| Compound | Space group | System | expt. | Theory | Remark | Result |
|---|---|---|---|---|---|---|
| KInGe4Se9S | C2, no. 5 | - | - | the study of doping limits (r2SCAN+rVV10, against HSE06's band edges) | - | p-type Fermi level limit above E_v 1.25 eV; upper limit of the Fermi level under n-type doping, measured down from the CBM 1.03 eV; min(n-type doping limit below CBM, p-type doping limit above VBM) 1.03 eV |
| BiAl(AsO3)(BO3) | P1, no. 1 | (01-1) surface | - | DFT-r2SCAN | - | γ_surf 0.59 J/m^2 |
| Hg3ZnS4 | I-42m, no. 121 | - | - | DD-RSH-CAM with spin-orbit coupling | - | calculated electronic band gap 1.20 eV |
| Al13O20 | C2/m, no. 12 | - | - | DFT-r2SCAN | - | shear modulus G 106 GPa; tensile modulus 268 GPa |
| Pt8Be | I4/mmm, no. 139 | - | - | DFT-r2SCAN | - | shear modulus G 78 GPa; tensile modulus 212 GPa |
| Sc4ZrN5 | P63/mmc, no. 194 | - | - | DFT-r2SCAN | - | bulk modulus B_0 222 GPa |
| CoSc2AsI2 | P3m1, no. 156 | - | - | r2SCAN+rVV10 | - | calculated electronic band gap 0.83 eV |
| RaCd2As2 | P-3m1, no. 164 | - | - | r2SCAN+rVV10 | - | E_form -0.74 eV per atom |
| Ac2TiO5 | P21/c, no. 14 | - | - | DFT-HSE06 | - | calculated minimum direct band gap 5.00 eV; calculated E_gap with SO coupling 4.87 eV |
| Na14Li | I4/m | dilute Cu solute | - | DFT-r2SCAN | - | Cu solution enthalpy 1.12 eV; E_sol(Cu) at the solubility limit 1.19 eV; change in crystal volume on incorporating a single copper impurity -30.4 Å3; ΔH_sol(saturation) − ΔH_sol(elemental reference) 0.07 eV |
| BaAl2Te4(100) surface | P4/nbm, no. 125 | - | - | r2SCAN+rVV10 | - | γ_surf 0.32 J/m^2 |
| K2CdO2 | P21/c, no. 14 | - | - | DFT-HSE06 | - | calculated electronic band gap 1.85 eV |
| silver ferrite | Pna21, no. 33 | - | AgFeO2 (3-layer polytype, R-3m): optical gap = 1.82 eV (powder, diffuse reflectance) | DFT-r2SCAN | - | calculated electronic band gap 0.91 eV |
| Sc18Sb4N17 | P-3m1, no. 164 | - | - | r2SCAN+rVV10 | - | cell volume per atom 13.3 Å³/atom |
| Sr2Ca3C3P2 | Pnma | (010) surface | - | DFT-r2SCAN | - | r2SCAN E_ads(NH3, molecular) -1.18 eV |
| Y4GaZrS4 | I4/m | - | - | DFT-PBEsol | - | E_form -1.77 eV per atom |
| K2Zn3Bi3 | P63/mcm | - | - | r2SCAN+rVV10 | - | mass density 5.12 g cm⁻³; energy above the convex hull of competing phases 186 meV atom⁻¹; energy of cohesion 1.91 eV per atom; total DOS at the Fermi energy 0.57 per eV per atom |
| CsWS3 | C2/m | (021) surface | - | r2SCAN+rVV10 | perhaps lowered by a distortion | γ_surf 0.21 J/m^2 |
| K2LiCrF6 | Fm-3m, no. 225 | - | - | r2SCAN+U | - | cell volume per atom 12.5 Å³/atom |
| In23NbSb8S48 | Pm, no. 6 | - | - | HSEsol | - | cell volume per atom 22.9 Å³/atom |
| BaCa2H6 | P-62m | - | - | DFT-r2SCAN | - | mass density 2.93 g cm⁻³; energy above the convex hull of competing phases 52 meV atom⁻¹; energy of cohesion 2.86 eV per atom |
| Zn3AsTe2 | Pbca, no. 61 | - | - | r2SCAN+rVV10 | - | calculated electronic band gap 0.82 eV |
| K3TaNb2O9 | Cmm2, no. 35 | - | - | DFT-r2SCAN | - | cell volume per atom 12.9 Å³/atom |
| Li2VF6 | R-3, no. 148 | - | - | r2SCAN+rVV10 | the magnetic order is undecided | maximum local moment m_max 0.78 μ_B; magnetisation μ_0M 0.12 T; ferromagnetic stabilization energy relative to the lowest competing magnetic order 0.0 meV per magnetic atom |
| V5W3Re10Al2 | I4/mmm, no. 139 | - | - | DFT-r2SCAN | - | net spin moment 0.00 μ_B/atom |
| Mg5Ti2Nb2C3O6 | P-3m1 | - | - | DFT-r2SCAN | - | cell volume per atom 10.0 Å³/atom |
| Cu2InAlO4 | P2/c, no. 13 | - | - | DFT-r2SCAN | - | mass density 5.90 g cm⁻³; energy above the convex hull of competing phases 55 meV atom⁻¹; energy of cohesion 4.91 eV per atom |
| BaLaPd2 | P21/m, no. 11 | - | - | DFT-r2SCAN | - | shear modulus G 15 GPa; tensile modulus 42 GPa |
| Ca7SnNb8F48 | P1, no. 1 | - | - | DFT-r2SCAN | - | mass density 2.88 g cm⁻³; energy above the convex hull of competing phases 45 meV atom⁻¹; energy of cohesion 5.27 eV per atom |
| NaIr2B2 | I4/mmm, no. 139 | - | - | DFT-r2SCAN | - | net spin moment 0.00 μ_B/atom |
| Ir6Pt2B8IBr2 | P-1, no. 2 | - | - | DFT-r2SCAN | - | E_form -0.26 eV per atom |
| AgBi2O6 | C2/m, no. 12 | neutral O monovacancy (V_O), O-rich | - | DFT-r2SCAN | - | defect formation enthalpy ΔH_f 0.53 eV |